First-principles data

formula  space group  system  theory  remark  result  experimental value
ottemannite S₃Sn₂  -  (010) plane strained biaxially by +2%  DFT (LDA)  -  V/N 22.8 A^3/atom  unstrained S3Sn2 (Pnma): volume 23.28 Å³/atom (diffraction)
AgO₃Sb  Fd3̄m, No. 227  -  DFT (LDA)  -  ρ 6.954 g cm⁻³; mean nearest-neighbor separation 2.080 Å; lattice parameter a 10.20 Å; mean distance between the antimony site and the 6 closest atoms 1.971 Å  a = 10.32 Å (pyrochlore type, X-ray powder diffraction)
As₂B₅P₃  R3m, No. 160  -1.5% uniaxial strain parallel to [0001]  DFT (LDA)  -  V/N 11.9 A^3/atom  -
γ-H₂Mg  Pbcn, No. 60  (001) plane strained biaxially by +1%  DFT-PBEsol  -  calculated band gap E_g 3.49 eV  -
ordered Mg₀.₅Hg₀.₅S  R3m, No. 160  -  PET-MAD-S 1.6 (machine-learned potential)  -  E_f -0.94 eV per atom  -
face-centered cubic Ru  -  -  PET-OMat-S (machine-learned potential)  -  Voigt–Reuss–Hill shear modulus 165.1 GPa; E_Hill 417.0 GPa; ΔE vs. HCP 116.2 meV per atom; Poisson's ratio (Hill) 0.263; isotropic aggregate V_P 6.502 km/s; v_t (polycrystal) 3.688 km/s  Ru (P63/mmc): shear modulus 176 GPa, Young's modulus 414 GPa (static), longitudinal speed of sound 6.534 km/s (298 K), transverse speed of sound 3.93 km/s (single crystal, 295 K); Ru (hcp, P63/mmc): Poisson's ratio 0.25 (298 K, annealed)
Ge₂Hf  Cmcm, No. 63  (001) plane strained biaxially by -0.5%  DFT-PBEsol  -  calculated band gap E_g 0.00 eV  unstrained Ge2Hf (Cmcm): band gap 0 eV (a metal, no gap)
O₈RuTaTi₂  Pmmm, No. 47  -  SCAN  -  magnetic moment per atom 0.09 μB per atom  -
NaCl-type BaSe  -  -  DFT (r2SCAN)  -  total (electronic + ionic) dielectric constant 12.3  static permittivity 10.7
ordered In₀.₅Ga₀.₅P₀.₅As₀.₅  R3m, No. 160  (0001) plane strained biaxially by +3.6%  MACE-MPA-0 (machine-learned potential)  -  V/N 26.6 A^3/atom  -
cubic perovskite Br₃CaCs  Pm3̄m, No. 221  -  DFT (LDA)  doubtful  direction-averaged hole mass m_h (harmonic mean) 1.157 m₀  -
TiNiSi2  Pmn21  -0.8% biaxial strain in the (001) plane  DFT-PBEsol  -  V/N 12.6 A^3/atom  -
S₄TaW  P6̄m2, No. 187  -  PBE+D3(BJ)  -  lattice parameter a 3.228 Å; lattice constant c 12.03 Å; ρ 7.543 g cm⁻³; mean nearest-neighbor separation 2.436 Å; shortest S nearest-neighbour distance 2.422 Å; longest center-to-vertex distance in the S coordination polyhedron 2.450 Å  -
Ge₂TaZr  P4/mmm, No. 123  -  r²SCAN+rVV10  -  mean density of states in a window of roughly ±0.2 eV centred on E_F 0.497 states/eV per atom; average band velocity magnitude at E_F 4.902 10⁵ m/s  -
BiSe2  P63/mmc  -  GFN1-xTB (tight binding)  -  relative energy E_rel (reference: C2/m structure) 264.2 meV per atom  -
ordered W₀.₂₅Mo₀.₇₅S₂  Pmm2, No. 25  (010) plane strained biaxially by +1%  r²SCAN+D3(BJ)  -  calculated band gap E_g 0.83 eV  -